Formula, Symmetry, System, Method, Remark, Result, measured
ZrIr₅P, P4/mmm, -, r²SCAN, -, electronic DOS in a window of about ±0.4 eV centered on the Fermi energy 0.525 states/eV per atom, -
Sr3Fe3Si2NbO14, P321, "Ge substituting for Si, 1 in 6", HSE06, not the ground state, calculated widest DOS gap near the Fermi level EF 3.741 eV; calculated highest occupied to lowest unoccupied eigenvalue gap 3.741 eV; total spin moment ms of the cell 45 μ_B; maximum local spin moment 4.017 μ_B, -
BaCuBiTe₃, P1̄, "Sb_Bi, 1/6 substitution", r2SCAN+rVV10, -, calculated widest DOS gap near the Fermi level EF 0.657 eV; calculated highest occupied to lowest unoccupied eigenvalue gap 0.657 eV, -
CaZnP (001), C2/m, 6.3 Å slab, HSE06, -, E_vac − E_VBM 3.2 eV, -
ScGaAl, P6̄m2, "Zn_Ga, 1/12 substitution", HSE06, -, substitutional energy 0.1 eV, -
Al₅PAs₂Sb₂, R3m, -, r²SCAN, -, lattice constant a 4.125 Å; c-axis lattice parameter 50.69 Å, -
ordered Mg₁.₅Zn₀.₅In (110), P4/mmm, 8.9 Å slab, MACE-MPA-0 (machine-learned potential), -, γ_surf 0.6 J m-2, -
GaAl₂N₃ (100), C2/m, 18.5 Å slab, CHGNet 0.3.0 (machine-learned potential), -, γ_surf 0.2 J m-2, -
Ir₅Rh₂Co₇, P3m1, -, r²SCAN, -, E_f 0.0 eV atom⁻¹, -
Pt2Si, I4/mmm, "Re substituting for Si, 1 in 8", r²SCAN, -, substitutional energy 4.4 eV, -
BaYNO (010), Pca2₁, 8.4 Å slab, r²SCAN, -, γ_surf 0.4 J m-2, -
six-layer hexagonal barium ruthenium trioxide, -, "Y_Ba (site 1 of 2), 1/6 substitution", optPBE-vdW, -, electronic DOS in a window of about ±0.4 eV centered on the Fermi energy 0.670 states/eV per atom, -
Cu2SnP2, P-3m1, "(11-20) surface, 5.7 Å film", SevenNet-0 (machine-learned potential), -, γ_surf 0.6 J m-2, -
Au₃In₂Bi₂ (110), C2/m, 8.1 Å slab, optB88-vdW, "doubtful: the cells may differ in a second way, such as a distortion that only some of them made, so their differences needn't come from the stated change", workfunction 4.2 eV, -
Ag₃AsS₄ (silver tetrathioarsenate), Pmn2₁, -, r²SCAN, -, lattice constant a 7.826 Å; b-axis length 6.977 Å; c-axis lattice parameter 6.626 Å, "a = 7.801, b = 6.973, c = 6.567 Å (diffraction, on the paper's own axes)"
Y₂Pd₆P₃, P31m, -, r²SCAN, -, lattice constant a 7.240 Å; c-axis lattice parameter 4.130 Å, -
tetragonal iron hemiboride, -, "Ge_Fe, 1/16 substitution", PBEsol, -, electronic DOS in a window of about ±0.4 eV centered on the Fermi energy 0.865 states/eV per atom; electron spin polarization in an energy window around EF -9.74 %; total spin moment ms of the cell 22.86 μ_B; maximum local spin moment 1.758 μ_B, -
La3Rh2PtSn3, P-62m, -, SevenNet-0 (machine-learned potential), -, Hill shear modulus 19.80 GPa; VRH Young's modulus 55.53 GPa; elastic stiffness c11 113.7 GPa; elastic stiffness c12 77.92 GPa; elastic stiffness c13 87.70 GPa; elastic stiffness c33 119.2 GPa, -
TiNb₂C₂ (110), C2/c, 8.9 Å slab, PBEsol, -, electronic DOS in a window of about ±0.2 eV centered on the Fermi energy 0.550 states/eV per atom, -
Pd₂AgSe₄, Fd3̄m, "neutral Ag_Pd, supercell size: 56 atoms, reference: pure elements", optB86b-vdW, doubtful: it includes the strain energy of another functional's geometry, E_f 1.1 eV, -
InBi (indium monobismuthide), P6̄m2, -, PBEsol, -, calculated energy band gap 0.0 eV, -
Mg2LaZn4, I4/mmm, "neutral La interstitial, 28-atom cell", r2SCAN+rVV10, -, electronic DOS in a window of about ±0.4 eV centered on the Fermi energy 0.436 states/eV per atom, -
CoAl₅, P3̄m1, -, HISS, "doubtful: the cells may be in different spin or electronic states, so their differences needn't come from the stated change", electron spin polarization in an energy window around EF 6.51 %; maximum local spin moment 1.764 μ_B, -
LaRh₂Si₂N (100), I4/mmm, 8.0 Å slab, HSE12s, -, workfunction 3.9 eV, -